First-principles data

formula; symmetry; system; experiment; functional; remark; top zone-centre optical mode [cm^-1]
MoSe2; -; sheet, isotropic in-plane strain of +3%; -; Stillinger-Weber (force field); without LO-TO splitting; 404
rhombohedral Sb; -; -2.25% uniaxial strain parallel to [1-100]; unstrained Sb (A7 (Sb-I), R-3m): highest zone-centre phonon 149.8 cm⁻¹ (300 K, Raman spectroscopy); WC; without LO-TO splitting; 141
B2 RuSc; Pm-3m; (111)-plane biaxial strain: +1%; -; DFT (LDA); without LO-TO splitting; 231
InB3P2Sb2; Pm; -; -; MACE-MPA-0 (machine-learned potential); without LO-TO splitting; 564